AuMn (space group P4/mmm, tetragonal); WC; DOS within ~0.4 eV of E_F: 0.599 states/eV per atom; maximum site-projected spin moment: 3.844 Bohr magnetons; vs lab value: ordered moment 4.6 μB (CsCl type, tetragonally distorted at room temperature, for Mn, extrapolated to 0 K)
CaPdRuSi2 (space group F222); rev-vdW-DF2; DOS within ~0.4 eV of E_F: 0.419 states/eV per atom
Zn3LiBa4Ge4 (space group I-42m, tetragonal); MS2; DOS within ~0.4 eV of E_F: 0.354 states/eV per atom
Zn4Pd6TiHf (space group I4/mmm, tetragonal); r2SCAN; DOS within ~0.4 eV of E_F: 0.501 states/eV per atom; largest normal-mode wavenumber at the simulation cell's Brillouin-zone center: 242.7 cm-1
Cu2P (space group Fm-3m, cubic); HSE06; DOS within ~0.4 eV of E_F: 0.331 states/eV per atom
TiO (space group P-6m2); WC; DOS within ~0.4 eV of E_F: 0.104 states/eV per atom
AlPt2Lu2 (space group C2/m, monoclinic); r2SCAN; DOS within ~0.4 eV of E_F: 0.582 states/eV per atom
LuSiS (space group P4/nmm, tetragonal); r2SCAN; DOS within ~0.4 eV of E_F: 0.233 states/eV per atom; largest normal-mode wavenumber at the simulation cell's Brillouin-zone center: 336.2 cm-1
Mg3Y6Al2In (space group Immm); r²SCAN+SOC; DOS within ~0.4 eV of E_F: 0.575 states/eV per atom
Ti2S3Te (space group Pmn2_1, orthorhombic); r²SCAN+rVV10; DOS within ~0.4 eV of E_F: 0.352 states/eV per atom; Voigt–Reuss–Hill shear modulus: 16.08 GPa; Hill-averaged Young's modulus: 41.20 GPa; Poisson's ratio (Hill): 0.281
Ca10CuAg (space group I4/mmm), -2.4% biaxial strain in the (110) plane; r2SCAN; DOS within ~0.4 eV of E_F: 0.949 states/eV per atom; E_strained − E_unstrained: 6.018 meV/atom; average in-plane stress (tensile positive): -1.140 GPa
pyrochlore Lu2V2O7 (space group Fd-3m), at 9 GPa; r²SCAN-L; DOS within ~0.4 eV of E_F: 0.287 states/eV per atom; spin polarisation of the electronic states near the Fermi level: 99.07 %; maximum site-projected spin moment: 0.978 Bohr magnetons; vs lab value: Lu2V2O7 (Fd-3m) at ambient pressure: ordered moment 0.97 μB (powder, for V, 5 K, SQUID saturation moment per V)
In3MgO (space group Pm-3m, cubic); r²SCAN+rVV10; DOS within ~0.4 eV of E_F: 0.456 states/eV per atom
Sn2RhIr3Ti2 (space group C222, orthorhombic); HSE06; DOS within ~0.4 eV of E_F: 0.146 states/eV per atom; largest normal-mode wavenumber at the simulation cell's Brillouin-zone center: 316.7 cm-1; mixing energy relative to TiRh2Sn and TiIr2Sn in the I4/mmm structure: -6.200 meV/atom
ZrCuGa (space group P-6m2); WC; DOS within ~0.4 eV of E_F: 0.477 states/eV per atom
Al6Ga3ZrHf2 (space group Fmmm, orthorhombic); MS-B86bl; DOS within ~0.4 eV of E_F: 0.312 states/eV per atom
Y2CrN (space group C2/m); HSE06; DOS within ~0.4 eV of E_F: 0.386 states/eV per atom; spin polarisation of the electronic states near the Fermi level: -2.41 %; maximum site-projected spin moment: 4.377 Bohr magnetons
PtPd2V (space group P4/mmm, tetragonal); SCAN; DOS within ~0.4 eV of E_F: 0.874 states/eV per atom; spin polarisation of the electronic states near the Fermi level: 55.33 %; maximum site-projected spin moment: 1.612 Bohr magnetons
SnPbIn2K2 (space group P4mm, tetragonal); r²SCAN+rVV10 (remark: doubtful); DOS within ~0.4 eV of E_F: 0.212 states/eV per atom
Pt3TiS6Te2 (space group P3m1, trigonal); r²SCAN+rVV10; DOS within ~0.4 eV of E_F: 0.630 states/eV per atom; spin polarisation of the electronic states near the Fermi level: 8.99 %; maximum site-projected spin moment: 0.231 Bohr magnetons
Ti2HfC2 (space group Immm, orthorhombic); r²SCAN-L; DOS within ~0.4 eV of E_F: 0.502 states/eV per atom
lithium (space group Im-3m, cubic); PBEsol; DOS within ~0.4 eV of E_F: 0.486 states/eV per atom
Pd5NiHf3Mg3 (space group Cmm2, orthorhombic); HSE12s; DOS within ~0.4 eV of E_F: 0.449 states/eV per atom
Mn2BaP2O (space group P4/mmm, tetragonal); AM05+U+SOC; DOS within ~0.4 eV of E_F: 0.382 states/eV per atom; maximum site-projected spin moment: 3.921 Bohr magnetons; maximum absolute local orbital moment: 0.003 Bohr magnetons
LaCuAlGa2 (space group Fmm2); PBEsol; DOS within ~0.4 eV of E_F: 0.326 states/eV per atom; largest normal-mode wavenumber at the simulation cell's Brillouin-zone center: 325.0 cm-1; mixing energy relative to LaCuGa3 and LaCuAl3 in the I4mm structure: 23.35 meV/atom
HgZnZr2Sc8 (space group I4/mmm, tetragonal), under uniaxial strain of +2% in the [110] direction, other dimensions fixed; HSE06; DOS within ~0.4 eV of E_F: 0.963 states/eV per atom; E_strained − E_unstrained: 3.464 meV/atom; uniaxial stress σ (positive in tension): 2.385 GPa
Cu2Pt2AsPS4 (space group Cm, monoclinic); r²SCAN+SOC; DOS within ~0.4 eV of E_F: 0.138 states/eV per atom
V3Ti3C4Si2 (space group P3m1, trigonal), in the unit cell of Ti3Ta3C4Si2; LDA; DOS within ~0.4 eV of E_F: 0.518 states/eV per atom
HgAu2Pt (space group Cmm2, orthorhombic); HISS; DOS within ~0.4 eV of E_F: 0.240 states/eV per atom
ZnAuZr (space group Amm2, orthorhombic); r²SCAN+SOC; DOS within ~0.4 eV of E_F: 0.567 states/eV per atom
Sn8Pt3Ir (space group Pm-3m, cubic); HSE06 (remark: doubtful); DOS within ~0.4 eV of E_F: 0.291 states/eV per atom; mixing energy relative to PtSn2 and IrSn2 in the Fm-3m structure: -24.66 meV/atom
MoW2RuCN (space group Imm2); SOGGA; DOS within ~0.4 eV of E_F: 0.573 states/eV per atom; mixing energy relative to Mo3RuCN and W3RuCN in the Imm2 structure: -12.51 meV/atom